Sc₂BiSe (Pmmn, no. 59) by r2SCAN -> volume 23.7 Å³/atom
Pt5Ga3 (Pbam), -3% uniaxial strain along [001] by HSE06 -> volume 14.8 Å³/atom [measured: unstrained Pt5Ga3 (Cmmm): volume 14.74 Å³/atom (diffraction)]
HfTi₃Si₂ (Fmm2, no. 42) by r2SCAN -> volume 16.2 Å³/atom
C₁₈H₈N₄O₂ (P2₁/c, no. 14), external pressure of 2 GPa by HSE06+D3(BJ) -> volume 8.9 Å³/atom [measured: C18H8N4O2 (P21/c) at ambient pressure: volume 10.16 Å³/atom (296 K, diffraction)]
CdCoO2 (P4/mmm) by r2SCAN -> volume 11.6 Å³/atom
Sr2La2ZnW2O12 (R-3) by HSE06 -> volume 13.0 Å³/atom
Sc₄SnSb₂Se (I4̄2m, no. 121) by PBEsol -> volume 32.7 Å³/atom
Pd₅AuC₂ (C2, no. 5) by HSE06 -> volume 13.4 Å³/atom
C₁₆H₁₂N₂O₈PtS₄ (P1̄, no. 2), external pressure of 8 GPa by rVV10 -> volume 9.0 Å³/atom [measured: C16H12N2O8PtS4 (P-1) at ambient pressure: volume 11.49 Å³/atom (173 K, diffraction)]
OsS₂Br₁₂ (C2/m, no. 12) by r²SCAN+rVV10 -> volume 31.0 Å³/atom
C₃₀H₁₂O₄ (P1̄, no. 2), external pressure of 8 GPa by r²SCAN+rVV10 -> volume 7.5 Å³/atom [measured: C30H12O4 (P-1) at ambient pressure: volume 9.88 Å³/atom (298 K, diffraction)]
Ni₂Cu₄SnSb₇ (Pm, no. 6) by MACE-MPA-0 (machine-learned potential) -> volume 20.8 Å³/atom
Ti₄InAs₃ (P6₃/mmc, no. 194), +1% (112̄0) biaxial strain by r2SCAN -> volume 18.6 Å³/atom
Ti₂AlSi₂ (Immm, no. 71) by GAM -> volume 14.0 Å³/atom
Zr₅Bi (Cmmm, no. 65) by PET-MAD-S 1.6 (machine-learned potential) -> volume 23.2 Å³/atom
HfTa₂NbC₃ (R3m, no. 160) by PET-OMat-S (machine-learned potential) -> volume 12.9 Å³/atom
CrGaAl₂ (I4/mmm, no. 139) by PET-OMat-S (machine-learned potential) -> volume 14.5 Å³/atom
KNaPH (P3m1, no. 156), [112̄0] axis strained uniaxially by +1.5% by PET-OMat-S (machine-learned potential) -> volume 23.9 Å³/atom
Ag₂ZnGeSe₃Te (Cm, no. 8) by PBEsol -> volume 25.5 Å³/atom
ZrNiSi₂ (Pmn2₁, no. 31) by r2SCAN -> volume 14.2 Å³/atom
Ti₂NbB₄ (Immm, no. 71) by MS0 -> volume 9.9 Å³/atom
Ta₂Sn₃Te₁₀ (P3̄m1, no. 164), +3% (0001) biaxial strain by rev-vdW-DF2 -> volume 30.5 Å³/atom
indium oxide (C2/m, no. 12), external pressure of 15 GPa by PET-OMat-S+D3(BJ) (machine-learned potential) -> volume 11.6 Å³/atom [measured: In2O3 (R-3c) at ambient pressure: volume 12.61 Å³/atom (diffraction)]
CoOF (P41212) by PET-OMat-S (machine-learned potential) (remark: not the ground state) -> volume 10.2 Å³/atom
Hf2TiSe6 (C2/m) by r²SCAN+D3(BJ) -> volume 24.1 Å³/atom
Sr₂CrNbO₆ (C2/m, no. 12), in the ferromagnetic phase by PBEsol -> volume 12.0 Å³/atom
LuScNb₂Si₂ (Ima2, no. 46) by PET-OMAD-S (machine-learned potential) -> volume 18.6 Å³/atom
Al5As4Bi (I-4) by GFN1-xTB (tight binding) -> volume 24.4 Å³/atom
YMg₂La (Fm3̄m, no. 225) by PET-OMat-S (machine-learned potential) -> volume 29.3 Å³/atom
AgTlO₂ (R3̄m, no. 166), +1.2% (112̄0) biaxial strain by SevenNet-l3i5 (machine-learned potential) -> volume 17.3 Å³/atom
MnMoSe₃Te (Pm, no. 6) by rev-vdW-DF2 -> volume 21.2 Å³/atom
LiCu₃ (Pm3̄m, no. 221) by LDA -> volume 10.8 Å³/atom